Simulation summary

ordered Hf1.5Zr1.5Co2 in #38; DFT (r2SCAN); volume 17 A^3/atom
V6NiSb in #200; DFT (r2SCAN); volume 14 A^3/atom
CaRhCu in Imma; DFT (r2SCAN); volume 17 A^3/atom
ScMg2Pd in #63; DFT (r2SCAN); volume 20 A^3/atom
InTaSe2 in #187; DFT (r2SCAN); volume 23 A^3/atom
Y3Ru2Au in P4/mmm; DFT (r2SCAN); volume 21 A^3/atom
Cs2NaZrOF5 in I4mm; DFT (r2SCAN); volume 18 A^3/atom
NiFeGaO4 in #74; r2SCAN+U; volume 10 A^3/atom
TaS2Br in Cmcm; r2SCAN+rVV10; volume 21 A^3/atom
CaFeSn(PO4)3 in #161; r2SCAN+U; volume 13 A^3/atom
inverse perovskite K3AuO; r2SCAN+rVV10; volume 28 A^3/atom; vs experiment: volume 28.78 Å³/atom (diffraction)
C4H4ClN3 in #64; r2SCAN+rVV10; volume 10 A^3/atom; vs experiment: volume 11.19 Å³/atom (293 K, diffraction)
Sc2TaNbC4 in P2/m; DFT (r2SCAN); volume 12 A^3/atom
HoNiAl4 in #63; DFT (r2SCAN); volume 17 A^3/atom
Tb4Ni10Ga21 in C2/m; DFT (r2SCAN); volume 15 A^3/atom
La2Pt3Ga4Sn in #115; DFT (r2SCAN); volume 20 A^3/atom
Y8PtIn2 in #12; DFT (r2SCAN); volume 29 A^3/atom
Sr2Ir2Al in #15; DFT (r2SCAN); volume 23 A^3/atom
C24H12B2N4S4 in #2; r2SCAN+rVV10; volume 12 A^3/atom; vs experiment: volume 12.65 Å³/atom (173 K, diffraction)
Ca3Pd7B2 in #166; DFT (r2SCAN); volume 17 A^3/atom
Rb2NaGaO3 in #12; DFT (r2SCAN); volume 17 A^3/atom
Ca8Bi5I in #82; r2SCAN+rVV10; volume 32 A^3/atom
LaHfRh in #129; DFT (r2SCAN); volume 24 A^3/atom
Fr2KEuBr6 in Fm-3m; r2SCAN+rVV10; volume 41 A^3/atom
SrIrPdGe2 in #119; DFT (r2SCAN); volume 19 A^3/atom
Y2RhSnSi in #12; DFT (r2SCAN); volume 22 A^3/atom
Zr4CoSi in #97; DFT (r2SCAN); volume 19 A^3/atom
EuCrAmZrO6 in #216; r2SCAN+U; volume 13 A^3/atom
NaY(CN2)2 in #60; DFT (r2SCAN); volume 14 A^3/atom
Rb2NaTlCl4 in #10; r2SCAN+rVV10; volume 31 A^3/atom
SrPdGe in #109; DFT (r2SCAN); volume 24 A^3/atom
Co3Zn5 in Cmmm; DFT (r2SCAN); volume 12 A^3/atom